{"compound": "Pt2NbAl", "space_group": "P4/mmm", "method": "PBEsol", "volume [Å³ per atom]": 15}
{"compound": "AlScCu2S4", "space_group": "I-42m", "method": "PBEsol", "remark": "doubtful", "hole mass (harmonic mean over directions) [m_e]": 1.232}
{"compound": "RbIF2", "space_group": "P63/mmc", "method": "r2SCAN", "electron effective mass [electron masses]": 0.86}
{"compound": "Cd2Rb2SSe2", "space_group": "C2/m", "method": "PBEsol", "remark": "without LO-TO splitting", "highest zone-center phonon [cm⁻¹]": 336}
{"compound": "AgPd2Sc", "space_group": "P4/mmm", "method": "HISS", "volume [Å³ per atom]": 16}
{"compound": "ordered PtSi0.75Ge0.25", "space_group": "Pm", "system": "-2% axial strain in the [001] direction", "method": "r²SCAN+rVV10", "density of states within about 0.2 eV of the Fermi level [states/eV per atom]": 0.218, "energy relative to the unstrained cell [meV/atom]": 3.718, "uniaxial stress, positive in tension [GPa]": -3.916}
{"compound": "RbCsHCl", "space_group": "R3m", "system": "+0.8% equibiaxial strain in (0001)", "method": "r2SCAN", "lowest optical phonon at the zone centre (negative if imaginary) [cm⁻¹]": 50.36}
{"compound": "RbIrSe2", "space_group": "P-3m1", "method": "r2SCAN", "volume [Å³ per atom]": 24}
{"compound": "Zn2Ba3As4", "space_group": "C2/m", "system": "using the Ba3Zn2P4 cell parameters", "method": "HISS", "remark": "doubtful", "calculated smallest direct gap [eV]": 0.338}
{"compound": "BiAgOTe", "space_group": "P4/nmm", "system": "[001], [110] shear strain component = +0.75%", "method": "SevenNet-l3i5 (machine-learned potential)", "lowest optical phonon at the zone centre (negative if imaginary) [cm⁻¹]": 20.28}
{"compound": "AlZnPdTi", "space_group": "F-43m", "method": "HSE06", "remark": "without LO-TO splitting", "highest zone-center phonon [cm⁻¹]": 261}
{"compound": "SbSBr", "space_group": "P3m1", "method": "HSE06+D3(BJ)", "calculated smallest direct gap [eV]": 1.897, "experiment": "SbSBr (Pnma): band gap 2.2 eV (single crystal, photoconductivity spectrum)"}
{"compound": "BaCO3", "space_group": "R32", "method": "PBEsol", "volume [Å³ per atom]": 17, "experiment": "BaCO3 (Pnma): volume 15.22 Å³/atom (diffraction)"}
{"compound": "TiCdSeO6", "space_group": "P312", "method": "PBEsol", "lowest optical phonon at the zone centre (negative if imaginary) [cm⁻¹]": 58.91, "mean electronic relative permittivity": 5.212, "long-wavelength refractive index (mean over directions)": 2.283}
{"compound": "In4Au3", "space_group": "R-3m", "method": "PBEsol", "density of states within about 0.2 eV of the Fermi level [states/eV per atom]": 0.331}
{"compound": "Fe3Ni", "space_group": "Pmmm", "method": "r2SCAN", "volume [Å³ per atom]": 12}